Simulation summary

When Co2PtCu2 [Pmma] is calculated with DFT (r2SCAN) (remark: the magnetic order is undecided), the maximum magnetic moment on an individual atom is 2.05 Bohr magnetons, the saturation magnetization is 0.75 T, the magnitude of the spin polarization at the Fermi level is 52 % and the energy by which FM order is favored over the best competing order is 0.0 meV per magnetic atom.

When Ti2VTeSe4 [P-1] is calculated with r2SCAN+rVV10, the maximum magnetic moment on an individual atom is 2.13 Bohr magnetons, the saturation magnetization is 0.00 T, the magnitude of the spin polarization at the Fermi level is 0.00 % and the energy by which FM order is favored over the best competing order is -16 meV per magnetic atom.

When Mn₂ThGe₂ [I4/mmm] is calculated with DFT (r2SCAN), the maximum magnetic moment on an individual atom is 3.60 Bohr magnetons, the saturation magnetization is 0.00 T, the magnitude of the spin polarization at the Fermi level is 0.00 % and the energy by which FM order is favored over the best competing order is -135 meV per magnetic atom. As measured, Mn2ThGe2 (phase not stated) has an ordered moment of 1.8 μB (for Mn, 80 K, approximate, common to the compound series, neutron diffraction).

We ran DFT (r2SCAN) on Nb₂LaO₆ [Pnma] (remark: the magnetic order is undecided) and found that its maximum magnetic moment on an individual atom is 0.07 Bohr magnetons, its saturation magnetization is 0.03 T, its magnitude of the spin polarization at the Fermi level is 2 % and its energy by which FM order is favored over the best competing order is 0.0 meV per magnetic atom.

When WBi₂O₇ [Cm] is calculated with r2SCAN+rVV10, the maximum magnetic moment on an individual atom is 0.58 Bohr magnetons, the saturation magnetization is 0.00 T and the energy by which FM order is favored over the best competing order is -2 meV per magnetic atom.

We ran DFT (r2SCAN) on Al₂ZnMn [I4/mmm] and found that its maximum magnetic moment on an individual atom is 3.04 Bohr magnetons, its saturation magnetization is 0.00 T, its magnitude of the spin polarization at the Fermi level is 0.00 % and its energy by which FM order is favored over the best competing order is -295.5 meV per magnetic atom.

We ran r2SCAN+rVV10 on CrMgCuTe₃ [P3m1] (remark: the magnetic order is undecided) and found that its maximum magnetic moment on an individual atom is 3.53 Bohr magnetons, its saturation magnetization is 0.25 T, its magnitude of the spin polarization at the Fermi level is 60 % and its energy by which FM order is favored over the best competing order is 0.0 meV per magnetic atom.

When Fe₂BaO₄ [Cmc2₁] is calculated with DFT (r2SCAN), the maximum magnetic moment on an individual atom is 3.48 Bohr magnetons, the saturation magnetization is 0.00 T and the energy by which FM order is favored over the best competing order is -452 meV per magnetic atom. As measured, it has an ordered moment of 3.74 μB (gamma, stuffed tridymite, orthorhombic Cmc2_1, for Fe, 300 K, neutron powder diffraction).